RuCo3GeSi3 in R3, No. 146, under biaxial strain of -0.75% in the (0001) plane by PBEsol => volume 11.5 Å³ per atom
In3Ga2AlSb6 in P3m1, No. 156 by PBEsol => volume 31.5 Å³ per atom
SnCO4 in P2, No. 3 by PBEsol => volume 10.6 Å³ per atom
rutile-type ZrO2 in P42/mnm by MACE-MPA-0+D3(BJ) (machine-learned potential) => volume 13.1 Å³ per atom [experiment: ZrO2 (P21/c): volume 11.70 Å³/atom (diffraction)]